Simulation summary

r²SCAN+rVV10 gives TiAs2Te6 (#12) an interband ε2 at 3 eV of 19 and an interband ε2 at 5 eV of 4.5.
DFT (r2SCAN) gives SrLa4Al4TiO15 (#65) a volume of 11.1 Å³/atom.
DFT (r2SCAN) predicts that LaAl3Ge2 (#194) has a bandwidth of hyperbolic dispersion of 0.00 eV and an average imaginary part of the interband relative permittivity (800–2500 nm) of 70.
r²SCAN+rVV10 predicts that CuAs4S3Cl (Pbcm) has a pressure derivative of the band gap of -121 meV/GPa, a calculated volume deformation potential of the band gap aV of 2.01 eV, a calculated dE_g^dir/d ln V of 2.01 eV and a bulk modulus B of 16.6 GPa.
DFT (r2SCAN) gives SnTaNbO6 (#163) a number of electrons in occupied 4d states per Nb atom of 2.5, a barycentre of the filled part of the Nb 4d band referenced to the valence band edge Ev of -5.67 eV, a number of electrons in occupied 2p states per O atom of 4.9 and a barycentre of the filled part of the O 2p band referenced to the valence band edge Ev of -4.35 eV.
DFT (r2SCAN) predicts that Mn2GaC MAX phase (#194) has a real permittivity ε′ at 633 nm of 9.4 and an imaginary part of the dielectric function at 633 nm of 27.
r²SCAN+rVV10 predicts that C13H9BrN2O2 (P21) has an electron effective mass m* of 8.40 m_0.
DFT (r2SCAN) predicts that Mg8Zr (I4/mmm) has a mean atoms-in-molecules (AIM) charge on Mg of 0.51 e and a mean atoms-in-molecules (AIM) charge on Zr of -4.10 e.
DFT (r2SCAN) gives Ba2PtAuIn4 (#38) an unscreened Drude plasma energy of 3.84 eV, an unscreened plasma energy (minimum over polarisation directions) of 3.22 eV, a lowest plasmon frequency of 9.99 eV, a LSPR quality factor −ε′/ε″ (λ = 633 nm) of 0.06, a solar absorptance αs (opaque) of 43 % and a visible light transmittance of a 10 nm film of 27 %.
r²SCAN+rVV10 predicts that K4HCl2F (#10) has an n-type DOS effective mass of 0.97 m_0, an effective conduction band density of states (300 K) of 2.4e+19 per cm³, an energy distance from the lowest conduction band to the next of 0.96 eV, an effective hole mass of 7.3 m_0, a mh* (DOS) of 8.6 m_0 and a valence-band effective DOS at 300 K of 6.4e+20 per cm³.
GW (G₀W₀@r²SCAN) predicts that MoSeS (#164) has a calculated energy gap of 1.21 eV. When MoSeS (P3m1) is measured, the optical gap is 1.78 eV (film, 1 layer, 0 K, photoluminescence of the neutral exciton).
r²SCAN+U+rVV10 predicts that CsMn2SnBr8 (#147) has a number of electrons in occupied 5p states per Sn atom of 1.7, a number of electrons in occupied 4p states per Br atom of 5.5 and a barycentre of the filled part of the Br 4p band referenced to the valence band edge Ev of -2.47 eV.